[DFT-r2SCAN] monoclinic Pd₂LiF₅ (Cc): formation energy per atom = -1.82 eV atom⁻¹
[r²SCAN+U] rhombohedral CoZnF₆ (R3̄), element: Li: avg. E_bind of interstitial Li = 6.02 eV atom⁻¹, average Li insertion potential vs. Li metal = 6.02 V, volume expansion upon Li insertion = 12.7 %, number of Li atoms inserted per formula unit = 1, E_hull of the Li-filled phase (that phase excluded from the hull) = 36 meV/atom
[r²SCAN+rVV10] orthorhombic Bi₂InNaK₂ (Pmc2₁): V/N = 33.7 A^3/atom
[DFT-PBE] C40 TaGe₂: bulk modulus = 149 GPa
[r²SCAN+rVV10] monoclinic AuCuK₂Cl₆ (P2₁/c): V/N = 24.7 A^3/atom
[DFT-r2SCAN] orthorhombic PuLi₂O₃ (Cmmm): formation energy per atom = -2.75 eV atom⁻¹
[DFT-PBE] tetragonal TiCeGeH (P4/nmm): formation energy per atom = -0.66 eV atom⁻¹
[DD-RSH-CAM] Mg3H(BH4)5 (Cc): calculated bandgap = 9.73 eV
[r²SCAN+rVV10] orthorhombic V₂LiF₇ (Immm): theoretical density = 3.94 g/cm^3, decomposition energy ΔEd (compound minus competing phases) = 146 meV/atom, cohesive energy = 4.92 eV atom⁻¹
[DFT-PBE] FeHf(BO3)2 (R-3): largest local moment = 3.40 Bohr magnetons, Js = 0.45 T, E(lowest non-FM order) − E(FM) = 0.0 meV per magnetic atom
[DFT-PBE] antifluorite Rh₂As: formation energy per atom = -0.45 eV atom⁻¹
[DFT-PBE] cubic TiLaO₃: formation energy per atom = -3.17 eV atom⁻¹
[DFT-HSE06] cubic VFeK₂F₆ (Fm3̄m): calculated minimum direct energy gap = 3.43 eV
[DFT-PBE] hexagonal GaZnLi₃Ge₄ (P6₃mc): theoretical density = 4.57 g/cm^3, decomposition energy ΔEd (compound minus competing phases) = 21 meV/atom, cohesive energy = 2.83 eV atom⁻¹, Fermi-level density of states = 0.17 per eV per atom
[DFT-r2SCAN] orthorhombic AlCuK₂P₂ (Ibam): theoretical density = 2.94 g/cm^3, cohesive energy = 3.23 eV atom⁻¹
[DFT-r2SCAN] YbCuBi (P63/mmc): total magnetic moment per atom = 0.00 μ_B/atom
[DFT-HSE06] monoclinic Sc₂C₃N₆ (C2/m): calculated minimum direct energy gap = 4.38 eV
[r²SCAN+rVV10] Rb2PdCl4 (P4/mmm): V/N = 31.3 A^3/atom
[DFT-r2SCAN] tetragonal LaTlS₄ (P4/nbm): formation energy per atom = -1.16 eV atom⁻¹
[DFT-PBE] rhombohedral Be₂Co₇Hf₃ (R3̄m): bulk modulus = 178 GPa
[r²SCAN+rVV10] rhombohedral PbGeO₃ (R3̄): theoretical density = 7.25 g/cm^3, decomposition energy ΔEd (compound minus competing phases) = -16 meV/atom, cohesive energy = 4.83 eV atom⁻¹ [expt.: PbGeO3 (phase not stated): density = 6.54 g/cm³ (single crystal)]
[DFT-r2SCAN] tetragonal RuFeCu₂S₄ (I4̄2m): total magnetic moment per atom = 0.00 μ_B/atom
[DFT-r2SCAN] orthorhombic AlUB₄ (Cmmm): total magnetic moment per atom = 0.00 μ_B/atom
[r²SCAN+rVV10] TlIn5Se8 (C2/m): V/N = 26.9 A^3/atom
[DFT-HSE06] tetragonal SnCuNaTe₂ (P4/nmm): calculated bandgap = 0.85 eV
[DFT-r2SCAN] ScPtBi (F-43m): formation energy per atom = -1.06 eV atom⁻¹
[DFT-r2SCAN] hexagonal In₂AuAgTh₂ (P6₃mc): formation energy per atom = -0.51 eV atom⁻¹
[r²SCAN+rVV10] LiFeS2 (Pna21): total magnetic moment per atom = 0.00 μ_B/atom
[DFT-r2SCAN] hexagonal TlYLi (P6₃/mmc): bulk modulus = 50 GPa
[r²SCAN+rVV10] CsSb2F11 (P21/c): G = 9 GPa, E-modulus = 24 GPa
[DFT-r2SCAN] PbLu2F8 (C2/m): theoretical density = 8.27 g/cm^3, decomposition energy ΔEd (compound minus competing phases) = 12 meV/atom, cohesive energy = 5.58 eV atom⁻¹
[r²SCAN+rVV10] tetragonal BaH₂ (P4/nmm): V/N = 18.4 A^3/atom [expt.: BaH2 (Pnma): volume = 18.54 Å³/atom (diffraction)]